Computed values

CuSiO3·H2O [R-3] / optB88-vdW / cell volume per atom: 10.1 Å³/atom [lab value: volume 9.34 Å³/atom (diffraction)]
Ca3Ga3TaSi2O14 [P321] / revPBE+D3 / bulk modulus: 103 GPa
K3Ta2AsS11 [Cc], on the r2SCAN structure / evGW0 / theoretical direct band gap: 3.62 eV [lab value: optical gap 2.21 eV (powder, electronic absorption spectroscopy)]
CrBr3 [R-3] / revPBE (remark: it relaxed far from the starting structure) / magnetic moment: 0.75 μ_B/atom [lab value: saturation moment per atom 0.75 μB (extrapolated to 0 K)]
tetragonal BaMoO4 / B3LYP / static dielectric constant ε0: 9.7 [lab value: static permittivity 9.3 (ceramic, microwave frequency)]
huntite-type GdFe3(BO3)4 / HSE06, Reuss's bound, as under hydrostatic pressure / bulk modulus: 173 GPa
tetragonal spinel Mn3O4 / HSE06 / bulk modulus: 140 GPa [lab value: bulk modulus 137 GPa (hausmannite, powder, isothermal, pressure derivative assumed 4, static compression)]
rutile-type MnF2 / HSE06+D3 (remark: D3 may have made this false) / lattice parameter a: 4.856 angstrom / lattice parameter c: 3.296 angstrom [lab value: a = 4.87, c = 3.3 Å (rutile)]
Co3O4 [Fd-3m] / RPBE / highest zone-center phonon frequency with LO-TO splitting: 604 cm⁻¹
orthorhombic Fe7C3 [Pnma] / vdW-DF3-opt2 / Fe spin magnetic moment ms: 1.80 Bohr magnetons
Cs2CrO4 [Pnma] / HSE06 / lattice parameter a: 8.506 angstrom / lattice parameter b: 6.358 angstrom / lattice parameter c: 11.361 angstrom [lab value: a = 8.363, b = 6.226, c = 11.135 Å (diffraction, on the paper's own axes)]
BaNiF4 [Cmc2_1] / revPBE / lattice parameter a: 4.237 angstrom / lattice parameter b: 15.151 angstrom / lattice parameter c: 5.946 angstrom [lab value: a = 4.159, b = 14.492, c = 5.808 Å (296 K, diffraction, on the paper's own axes)]